Simulation summary

Within DFT (r2SCAN), gamma-CsPbI3 in Pnma is found to have a lattice constant a of 9.073 Å, a lattice constant b of 12.584 Å and a lattice constant c of 8.573 Å. In the lab, it shows a = 10.455, b = 4.801, c = 17.773 Å (powder X-ray diffraction, on the paper's own axes). wolframite-type WZnO4 was studied in B3LYP, where its highest phonon at Γ with LO-TO splitting equals 904 cm⁻¹. NbSe3 in P2_1/m, No. 11 was studied in r2SCAN+rVV10, where its isotropic shear modulus equals 27.1 GPa, its isotropic Young's modulus equals 67.7 GPa, its isotropic Poisson's ratio equals 0.251, its elastic constant C11 equals 56.7 GPa, its elastic constant C12 equals 18.6 GPa and its elastic constant C13 equals 25.8 GPa. As measured, it has a Young's modulus of 250 GPa (298 K, along chain axis, vibrating reed). Cu2Cs3I5 in Pnma, No. 62 was studied in DFT-PBE, where its lattice constant a equals 10.482 Å, its lattice constant b equals 11.867 Å and its lattice constant c equals 14.748 Å. In experiments on Cu2Cs3I5 (Pnma), a = 10.147, b = 11.675, c = 14.386 Å (diffraction, on the paper's own axes). Within optB86b-vdW, Tl6SeI4 in P4/mnc is found to have a volume of 37.0 Å³/atom. In the lab, Tl6SeI4 (P4/mnc) shows a volume of 37.04 Å³/atom (diffraction). Within vdW-DF3-opt2, Cs2AgBiCl6 double perovskite in Fm-3m is found to have a lattice constant a of 10.725 Å. When it is measured, a = 10.777 Å (double perovskite). ZnCaOS in P6_3mc, No. 186 was studied in vdW-DF-cx, where its energy of formation equals -1.97 eV/atom. Within RPBE, thortveitite-type Mn2P2O7 (remark: in its own antiferromagnetic order) is found to have a net moment of 0.00 μB/atom. Cs2Sb in Pnma, No. 62 was studied in r2SCAN+D3, where its volume equals 47.8 Å³/atom. When it is measured, the volume is 46.27 Å³/atom (diffraction). Within r2SCAN0, trirutile Ta2ZnO6 is found to have a calculated least direct gap of 5.66 eV. Experimentally, Ta2ZnO6 (Pbcn) has a band gap of 4.36 eV. Bi2Mg2Ca in P-3m1, No. 164 was studied in r2SCAN, corrected for spin-orbit coupling, where its calculated least direct gap equals 0.59 eV. cadmoindite (In2CdS4) was studied in LAK, where its lattice constant a equals 11.040 Å. When it is measured, a = 10.797 Å (spinel). zircon-type LuPO4 in I4_1/amd, No. 141 was studied in HSE06+D3, where its calculated band gap equals 8.16 eV. Experimentally, it has a band gap of 8.3 eV. ceria (CeO2) in Fm-3m was studied in BEEF-vdW, where its bulk modulus equals 161 GPa. In experiments on it, the bulk modulus is 204 GPa (fluorite, 300 K). wurtzite ZnS in P6_3mc, No. 186 (r2SCAN-optimized structure) was studied in r2SCAN with independent particles and HSE06's gap, where its electronic permittivity equals 5.19. Experimentally, ZnS (phase not stated) has an electronic permittivity of 5.2 (optical dielectric constant). LiLuF4 in I41/a was studied in AM05, where its volume equals 11.7 Å³/atom.